Simulation summary

GGA-PBE run on ZnSiN2 [P3m1], 3 GPa finished: volume = 11 Å³/atom
rigid-ion Morse (force field) run on Mg3ZnO4 [R-3m], [11-20] axis strained uniaxially by -1% finished: lowest optical phonon at the zone centre (negative if imaginary) = 130.4 cm⁻¹
GGA-PBE run on ZnWO4 [P2/c], [010] axis strained uniaxially by -1% (remark: doubtful) finished: hole mass (harmonic mean over directions) = 1.657 m_e
GGA-PBEsol run on MgZnO2 [P3m1], -0.75% uniaxial strain along [0001] finished: mean transverse strain = 0.239 %
GGA-PBEsol run on monoclinic NaOH [P21/m], +3% uniaxial strain along [010] finished: longest distance from Na to its first shell of neighbours = 2.796 Å, mean transverse strain = -0.617 %
PET-MAD-S 1.6 (machine-learned potential) run on La5N4As [C2/m] (remark: without LO-TO splitting) finished: highest zone-center phonon frequency = 403 cm-1
PET-OMat-S (machine-learned potential) run on NbRuNiSi2 [I-4m2] finished: lowest optical phonon at the zone centre (negative if imaginary) = 99.71 cm⁻¹
PBE+D3(BJ) run on Hf3ZrS3Se5 [P3m1] finished: calculated band gap = 0.2 eV
HSE run on LiLaHfTiO6 [F-43m] finished: calculated band gap = 3.9 eV
r²SCAN run on rock-salt ScSb [Fm-3m] finished: bulk modulus = 71 GPa; vs measured: bulk modulus = 58 GPa
GGA-PBEsol run on Ba3LaAs2 [Immm] finished: density = 5.790 g/cm³, mean distance to the nearest neighbour = 3.258 Å, lattice constant a = 4.664 Å, lattice constant c = 17.43 Å, mean distance from the As site to its 9 nearest neighbours = 3.391 Å
PW91 run on LiMnSnO4 [Pmc2_1], FM finished: net magnetic moment = 0.6 μB/atom
PET-MAD-S 1.6 (machine-learned potential) run on hexagonal close-packed Zn (remark: doubtful: it relaxed to a cell whose proportions differ from the given one's by over 8%) finished: volume = 15 Å³/atom; vs measured: volume = 15.21 Å³/atom (diffraction)
GW (G0W0 from PBE) run on C [Fd-3m], (001) biaxial strain, ε_∥ = -1.5%, ε_⊥ = 0 finished: calculated smallest direct gap = 7.357 eV; vs measured: unstrained C (diamond, Fd-3m): smallest direct gap = 7.0 eV (approximate, optical spectrum threshold)
SevenNet-0 (machine-learned potential) run on InAlB2N4 [P3m1] finished: shear modulus (Hill average) = 37.85 GPa, Young's modulus (Hill average) = 106.0 GPa, elastic constant C11 = 202.6 GPa, elastic constant C12 = 169.9 GPa, elastic constant C13 = 101.7 GPa, elastic constant C33 = 504.3 GPa
r²SCAN run on HfSnSi2O8 [I-4m2] finished: calculated band gap = 3.2 eV
PBE+D3(BJ) run on In2GaP3 [P3m1] finished: volume = 24 Å³/atom
PBE+D3(BJ)-ATM run on Au3NbSe4 [P-43m] finished: bulk modulus = 34 GPa
HSE06@PBE run on CuPt-ordered InAlP2 finished: calculated band gap = 2.1 eV; vs measured: In0.5Al0.5P (zincblende random alloy, F-43m): smallest direct gap = 2.6 eV (film, low-temperature optical absorption)
SCAN run on TiSn2S3Se3, ultrathin sheet (remark: doubtful: it includes the strain energy of another functional's geometry) finished: formation energy = -0.7 eV/atom
r²SCAN run on Be3Ga [P-6m2] finished: calculated band gap = 0.0 eV
PET-OMAD-S+D3(BJ) (machine-learned potential) run on WS2 [P63/mmc], -1% uniaxial strain along [11-20] finished: volume = 16 Å³/atom; vs measured: unstrained WS2 (P63/mmc): volume = 17.68 Å³/atom (diffraction)
GGA-PBEsol run on cubic perovskite PbTiO3 finished: formation energy = -2.4 eV/atom; vs measured: PbTiO3 (distorted CaTiO3 type, P4mm): formation enthalpy = -286.5 kcal/mol, or -2.485 eV/atom (298 K)
rev-vdW-DF2 run on Sn2Si4C3Ge3 [P3m1], under biaxial strain of +1.2% in the (0001) plane finished: calculated band gap = 0.0 eV
MACE-MPA-0+D3(BJ) (machine-learned potential) run on Al3P2As [P3m1] finished: volume = 21 Å³/atom
GGA-PBE run on SnSSe, ultrathin sheet finished: calculated smallest direct gap = 0.999 eV
rigid-ion Morse (force field) run on ZrO2 [Pca2_1], under biaxial strain of -0.5% in the (001) plane finished: energy relative to the unstrained cell = 1.114 meV/atom, mean in-plane stress, positive in tension = -3.170 GPa
GGA-PBE run on NaInPCl [P-6m2] finished: formation energy = -0.3 eV/atom
r²SCAN run on HfSiO4 [P-421m], at 2.5 GPa finished: mean electron effective mass = 1.60 m_e
r²SCAN run on NbMo3 [Cmmm], [010] axis strained uniaxially by -1% finished: longest distance from Nb to its first shell of neighbours = 2.817 Å, mean transverse strain = 0.323 %
DFT-LDA run on Sn3SiO8 [Pmmm], Pmmm order with 0% unlike pairs (remark: doubtful: it includes the strain energy of another functional's geometry) finished: energy relative to the Immm order = 55.14 meV/atom
GGA-PBEsol run on TiMo2SnS8 [C2/m], [100] axis strained uniaxially by +0.75% finished: density of states within about 0.4 eV of the Fermi level = 0.472 states/eV per atom, energy relative to the unstrained cell = 0.293 meV/atom, uniaxial stress, positive in tension = 0.565 GPa